Computed values

Calculations on monoclinic Ag2In2Si (space group #8) (at 16 gigapascals) with DFT-LDA yield a density of states within about 0.2 eV of the Fermi level of 0.332 states/eV per atom.
With GGA-PBE, we obtain for hexagonal ZrMn6Sn6 (space group #191) a volume of 17 Å³/atom.
With PBE+D3(BJ), we obtain for trigonal In4TeSeS2 (space group #156) a shear modulus (Hill average) of 13.92 GPa, a Young's modulus (Hill average) of 35.67 GPa, an elastic constant C11 of 61.86 GPa, an elastic constant C12 of 20.54 GPa and an elastic constant C13 of 13.14 GPa.
With PET-MAD-S 1.6 (machine-learned potential), we obtain for rhombohedral Al2O3 (space group #160) an energy relative to the C2/m structure of 84.51 meV/atom.
With GGA-PBE, we obtain for Fe2Ni (space group I4/mmm) (started as Fmmm) a volume of 12 Å³/atom.
Calculations on rhombohedral PbSnI6 (space group #146) with rev-vdW-DF2 yield a hole mass (harmonic mean over directions) of 0.930 m_e.
With HSE, we obtain for trigonal HfSiC2 (space group #156) (-0.5% (11-20) biaxial strain) a theoretical smallest direct gap of 1.642 eV.
With HSE06+D3(BJ), we obtain for TiSiO4 (space group Pmma) a theoretical band gap of 4.9 eV.
Calculations on rhombohedral SnGeSeTe (space group #160) with HSE yield a theoretical band gap of 0.8 eV.
Experimentally, Fe (Im-3m) has a volume of 11.64 Å³/atom (10 K, diffraction). With EAM (force field), we obtain for bcc Fe (starting from orthorhombic Fmmm) a volume of 12 Å³/atom.
Calculations on a sheet of AlN with GGA-PBE yield a mean electron mass of 0.50 m_e.
Calculations on Pd2GeSi (space group P4mm) with GGA-PBE yield a volume of 16 Å³/atom.
In the lab, CsI (Pm-3m) shows a volume of 47.62 Å³/atom (diffraction). Calculations on CsCl-type CsI (space group #221) with PW91 yield a volume of 50 Å³/atom.
Calculations on orthorhombic MgMnF4 (space group #65) (under uniaxial strain of +1% in the [010] direction) with GGA-PBE yield a net moment of 0.8 μB/atom.
With WC, we obtain for a sheet of SnPbSeTe (remark: doubtful) an ionization energy of 3.8 eV.
With r²SCAN, we obtain for monoclinic Sc2GaAlO6 (space group #8) a mean electron mass of 0.67 m_e.
With PET-OMat-S (machine-learned potential), we obtain for Hg2Be5S6Te (space group R3m) an energy of formation of -0.6 eV/atom.
With SevenNet-0 (machine-learned potential), we obtain for monoclinic ordered HfGe0.5Si1.5 (space group #5) a lowest optical phonon at the zone centre (negative if imaginary) of 77.81 cm⁻¹.
When unstrained WS2 (C7, P63/mmc) is measured, a = 3.16, c = 12.3 Å. When unstrained WS2 (hexagonal, P63/mmc) is measured, the density is 7.5 g/cm³ (298 K). Calculations on hexagonal WS2 (space group #194) (-1.2% (0001) biaxial strain) with PBE+D3(BJ) yield a lattice constant a of 3.115 Å, a lattice constant c of 12.18 Å, a density of 8.048 g/cm³, a mean distance to the nearest neighbour of 2.400 Å, a shortest distance from S to its first shell of neighbours of 2.400 Å and a longest distance from S to its first shell of neighbours of 2.400 Å.
Calculations on Fe3Co4PtPd4 (space group Pmm2) (-0.75% biaxial strain in the (010) plane) with r²SCAN yield a density of states within about 0.4 eV of the Fermi level of 0.593 states/eV per atom, a spin polarisation near the Fermi level of -51.03 % and a largest spin moment on one atom of 3.262 μB.
Calculations on rhombohedral Ta6NbC7 (space group #166) (at 3 gigapascals) with GGA-PBEsol yield a lattice constant a of 3.134 Å, a lattice constant c of 53.72 Å, a density of 13.77 g/cm³, a mean distance to the nearest neighbour of 2.213 Å, a shortest distance from Nb to its first shell of neighbours of 2.224 Å and a longest distance from Nb to its first shell of neighbours of 2.224 Å.
Calculations on rhombohedral MnAl2B6 (space group #166) with MACE-MPA-0 (machine-learned potential) yield an elastic constant C44 of 53.95 GPa, a Poisson's ratio (Hill average) of 0.334, a longitudinal speed of sound in a polycrystal of 9.719 km/s, a transverse speed of sound in a polycrystal of 4.848 km/s and an elastic Debye temperature of 805.3 K.
Calculations on rhombohedral Y2PbSnO6 (space group #155) with DFT-LDA yield a theoretical band gap of 1.1 eV.
Measurements on CaTe (Fm-3m) find an optical gap of 4.1 eV. With GW (G0W0 from PBE), we obtain for rock-salt CaTe (space group #225) a theoretical band gap of 3.0 eV.
In the lab, GaP (P63mc) shows a band gap of 2.19 eV (nanostructure, film, 10 K, photoluminescence excitation). Calculations on wurtzite GaP (ε_biax = +1.5% in the (0001) plane, all other strains zero) with HSE06@PBE yield a theoretical band gap of 1.9 eV.
Calculations on hexagonal Ba6AgIn (space group #187) (at 1 gigapascals) with r2SCAN+SOC yield a density of states within about 0.2 eV of the Fermi level of 1.265 states/eV per atom.
With GGA-PBEsol, we obtain for MgZn2O3 (space group Cm) a lattice constant a of 11.77 Å, a lattice constant b of 3.261 Å, a lattice constant c of 7.652 Å, a density of 4.740 g/cm³, a mean distance to the nearest neighbour of 1.968 Å and a β of the conventional cell of 104.4 °.
With DFT-LDA, we obtain for hexagonal AgSnN (space group #186) (remark: without LO-TO splitting) a top optical phonon of 470 cm-1.
Calculations on alpha-MgCl2 (space group #166) (+2% (0001) biaxial strain) with PET-OMat-S+D3(BJ) (machine-learned potential) yield an energy relative to the unstrained cell of 4.457 meV/atom and a mean in-plane stress, positive in tension of 1.578 GPa.
Calculations on monoclinic Ta2W3CrC6 (space group #8) with PET-OMat-S (machine-learned potential) yield an energy of formation of -0.2 eV/atom.
Calculations on InAlP2 (space group P-4m2) (+1% biaxial strain in the (001) plane) with rVV10 yield an energy relative to the unstrained cell of 1.473 meV/atom and a mean in-plane stress, positive in tension of 0.990 GPa.
With PET-OMAD-S (machine-learned potential), we obtain for trigonal ZrSiC2 (space group #156) a lowest optical phonon at the zone centre (negative if imaginary) of 16.97 cm⁻¹.